First-principles data

- Cu2HgSnSe3Te [Cm], -1% biaxial strain in the (010) plane: HISS+SOC (remark: doubtful) calculated band gap 0.49 eV
- Sc4Co [P-1, No. 2]: DFT-HSE06 calculated band gap 0.00 eV
- monoclinic barium carbonate: HLE16 calculated band gap 5.63 eV
- PtCuAg2 [P4mm]: DFT-HSE06 calculated band gap 0.00 eV
- Cs3OI [Pm-3m, No. 221], on the lattice of Rb3OI: HISS+SOC calculated band gap 2.12 eV
- Ag3SO4F [P-43m], -1% uniaxial strain along [110]: DFT-PBEsol calculated band gap 0.57 eV
- wolframite-type MgWO4 [P2/c]: DD-r2SCANH calculated band gap 5.85 eV [measured: band gap 4.06 eV (wolframite, direct, optical absorption)]
- CdN6 [C2, No. 5], at 5 GPa: HLE17 calculated band gap 2.24 eV
- CuPt-type In0.5Al0.5P, -3% biaxial strain in the (0001) plane, other dimensions held: DFT-HSE06 calculated band gap 1.77 eV [measured: In0.5Al0.5P (alloy, F-43m): smallest direct gap 2.69 eV (film, 5 K)]
- ZrFeRhGa [F-43m, No. 216], at 12 GPa: MS-B86bl calculated band gap 0.20 eV
- CuAl3 [P4/nmm]: DFT-HSE06 calculated band gap 0.00 eV
- InGaAl3N5 [Imm2]: DFT-r2SCAN calculated band gap 2.44 eV